Tm2S3 in Ia-3 by PBE0 -> cell length a 12.498 Å [expt.: a = 12.489 Å (diffraction)]
EuMnO3 in #62 by vdW-DF-cx -> cell length a 5.370 Å, lattice parameter b 7.587 Å, lattice parameter c 5.369 Å [expt.: a = 5.866, b = 7.448, c = 5.34 Å (diffraction, on the paper's own axes)]
NH6AsO4 in #122 by r2SCAN -> cell length a 7.581 Å, lattice parameter c 7.803 Å [expt.: a = 7.694, c = 7.718 Å (tetragonal, paraelectric)]
Rb3Ti3O(PO4)3(P2O7) in #29 by revPBE+D3 -> cell length a 18.433 Å, lattice parameter b 6.349 Å, lattice parameter c 14.892 Å [expt.: a = 18.297, b = 6.304, c = 14.794 Å (orthorhombic, single crystal, 296.15 K, single-crystal XRD, on the paper's own axes)]